First-principles data

Compound & Space group & System & Functional & Remark & Result & experiment \\
\hline
AuPdAl$_4$ & Cccm & - & PBEsol & doubtful: the average over energy may be far from the value at the Fermi level itself, and can even change the other way & N(E) within ~0.4 eV of E$_F$ 0.383 states/eV per atom & - \\
tungsten mononitride (WN) & P6$_3$/mmc & -3% biaxial strain in the (0001) plane & PBEsol & - & mean atomic volume 9.6 Å3/atom & unstrained WN (P-6m2): volume = 10.23 Å³/atom (diffraction) \\
VCo$_2$NiSi$_2$ & Pmc2$_1$ & +0.8% biaxial strain in the (001) plane & PBE & - & lattice parameter a 3.617 Å; cell parameter along the b axis 6.824 Å; lattice constant c 5.780 Å; density ρ 6.604 g cm⁻³; nearest-neighbor distance averaged over all atoms 2.311 Å; shortest Co nearest-neighbour distance 2.216 Å & - \\
CdZnAsI & R3m & - & PBEsol+D3 & - & mean atomic volume 28.0 Å3/atom & - \\